Simulation summary

DFT-r2SCAN predicts that Mo2SSe3 [P3m1] (+3.6% uniaxial strain along [0001], other dimensions held) has an effective mass of electrons of 0.70 m_0.
DFT-PBEsol gives rhombohedral HfZrC2 [R-3m, no. 166] a cell parameter a of 3.280 Å, a cell parameter along the c axis of 16.07 Å, a crystal density of 9.776 g cm⁻³, a mean nearest-neighbour (NN) spacing of 2.313 Å, a shortest Zr–neighbor distance in the first coordination shell of 2.331 Å and a longest Zr bond length in the first coordination shell of 2.331 Å.
DFT (LDA) predicts that LiInOTe [Pmm2] (remark: without LO-TO splitting) has a highest optical phonon frequency at Γ of 453 cm⁻¹.
In experiments on Au (Fm-3m), the volume is 16.88 Å³/atom (293 K, diffraction). DFT-PBEsol predicts that cubic gold [Im-3m, no. 229] has a mean atomic volume of 17 Å³ per atom.
DFT-PBEsol predicts that tetragonal Bi2CoNiO6 [P4mm, no. 99] has a cell parameter a of 3.681 Å, a cell parameter along the c axis of 8.378 Å, a crystal density of 9.236 g cm⁻³ and a mean nearest-neighbour (NN) spacing of 1.968 Å.
DFT-PBE gives tetragonal K3Cd2Cl7 [I4/mmm, no. 139] ((100) in-plane biaxial strain of -0.75%) an effective mass of electrons of 0.44 m_0.
DFT-PBEsol predicts that CuAu-ordered GaAlN2 has a computed band-gap energy of 2.8 eV.
DFT-PBEsol gives trigonal Cd2SSe [P3m1, no. 156] an effective mass of electrons of 0.07 m_0.
SevenNet-l3i5 (machine-learned potential) predicts that monoclinic HfZrSi2O8 [Cm, no. 8] has a ΔE_f of -2.9 eV/atom.
PET-OMat-S (machine-learned potential) gives orthorhombic Ta2TiVC4 [Pmmm, no. 47] a ΔE_f of -0.7 eV/atom.
HSE06@PBE predicts that tetragonal NaLaGe2O6 [I-42m, no. 121] has a computed lowest direct band-gap energy E_dir of 2.799 eV.
PET-OMat-S (machine-learned potential) predicts that orthorhombic lithium iron nitride [Ibam, no. 72] (under uniaxial strain of +2.4% in the [010] direction) has a mean atomic volume of 9 Å³ per atom.
In the lab, AlPO4 (phase not stated) shows a formation enthalpy of -1733.8 kJ/mol (single crystal, 298 K). SevenNet-0 (machine-learned potential) predicts that tetragonal aluminum phosphate [I-4, no. 82] has a ΔE_f of -2.7 eV/atom.
Measurements on unstrained PtIn2 (damiaoite, Fm-3m) find a density of 10.94 g/cm³ (given as specific gravity). DFT-PBEsol gives damiaoite (PtIn2) ((001) in-plane biaxial strain of -2%) a crystal density of 11.06 g cm⁻³, a mean nearest-neighbour (NN) spacing of 2.748 Å, a shortest Pt–neighbor distance in the first coordination shell of 2.748 Å, a longest Pt bond length in the first coordination shell of 2.748 Å and an out-of-plane strain normal to (001) of 2.605 %.
DFT-r2SCAN predicts that half-Heusler TiPtGe [F-43m, no. 216] (ε_biax = +1% in the (111) plane, all other strains zero) has a wavenumber of the lowest-lying optical phonon at the Brillouin zone centre (negative if imaginary) of 188.3 cm⁻¹.
Experimentally, MgZn2O3 (alloy, P63mc) has a band gap of 3.99 eV (film, optical transmission). DFT-PBE predicts that monoclinic MgZn2O3 [Cm, no. 8] ((010) in-plane biaxial strain of -1%) has a computed lowest direct band-gap energy E_dir of 1.425 eV.
HSE06@PBE predicts that an isolated sheet of SnGeSSe (uniaxially strained by -1% along a shortest lattice vector) has a computed lowest direct band-gap energy E_dir of 1.580 eV.
DFT-PBE gives trigonal SnSi3O8 [P3m1, no. 156] (with the lattice vectors of GeSi3O8) a hole conductivity effective mass (directional harmonic mean) of 1.925 m_0.
Measurements on ZnS (phase not stated) find a formation enthalpy of -205.6 kJ/mol (298 K). DFT (LDA) predicts that 4H-zinc sulfide (initial space group P63mc, form 1) has a ΔE_f of -0.9 eV/atom.
DFT (LDA) gives trigonal InAlAsSb [P3m1, no. 156] (under uniaxial strain of -3% in the [11-20] direction) a cell parameter a of 4.267 Å, a cell parameter along the c axis of 7.117 Å, a crystal density of 5.117 g cm⁻³, a mean nearest-neighbour (NN) spacing of 2.575 Å, a shortest As–neighbor distance in the first coordination shell of 2.520 Å and a longest As bond length in the first coordination shell of 2.612 Å.
revPBE gives trigonal HgZn2SeTe2 [P3m1, no. 156] (at a pressure of 4 GPa) a mean atomic volume of 28 Å³ per atom.
DFT (LDA) predicts that monoclinic SnGe3SeTe3 [Cm, no. 8] ((001) in-plane biaxial strain of +2%) has a computed band-gap energy of 0.4 eV.
As measured, MgTe (β, wurtzite, P63mc) has a static permittivity of 6.1. DFT-r2SCAN predicts that rocksalt magnesium telluride has a static ε_r of 23.
As measured, SrZrO3 (Pnma) has a volume of 13.79 Å³/atom (diffraction). WC predicts that cubic perovskite strontium zirconate has a mean atomic volume of 14 Å³ per atom.
SCAN predicts that tetragonal Pt2CoNi [I-4m2, no. 119] has a net spin moment of 0.9 Bohr magnetons per atom.
rev-vdW-DF2 gives orthorhombic PbGeSSe [Pmn21, no. 31] (with the lattice vectors of SnGeSSe) a computed band-gap energy of 0.7 eV.
DFT-PBE predicts that rhombohedral InAlO3 [R32, no. 155] (ε_biax = -2.25% in the (11-20) plane, all other strains zero) has a mean nearest-neighbour (NN) spacing of 1.954 Å, a shortest Al–neighbor distance in the first coordination shell of 1.896 Å and a longest Al bond length in the first coordination shell of 1.976 Å.
DFT-PBE gives rhombohedral zinc metasilicate [R32, no. 155] (remark: without LO-TO splitting) a highest optical phonon frequency at Γ of 778 cm⁻¹.
DFT-PBEsol predicts that monoclinic W2TiMoO8 [Cm, no. 8] has a density of states within about 0.4 eV of the Fermi energy of 0.282 states/eV per atom.
EAM (force field) gives tetragonal Ni3Cu4 [I4/mmm, no. 139] (at a pressure of 16 GPa) a mean atomic volume of 11 Å³ per atom.
DFT-PBEsol gives rhombohedral Sn3PtS7Se [R3m, no. 160] a hole conductivity effective mass (directional harmonic mean) of 0.867 m_0, a Hill-averaged shear modulus G_H of 27.55 GPa, a polycrystalline Young's modulus (Hill) of 67.80 GPa, an elastic stiffness constant C11 of 74.48 GPa and an elastic stiffness constant C12 of 21.12 GPa.
As measured, unstrained ZnSe0.5Te0.5 (alloy, F-43m) has a band gap of 2.3 eV. HSE06@PBE predicts that rhombohedral Zn2SeTe [R3m, no. 160] (under uniaxial strain of +2% in the [0001] direction) has a computed band-gap energy of 1.3 eV.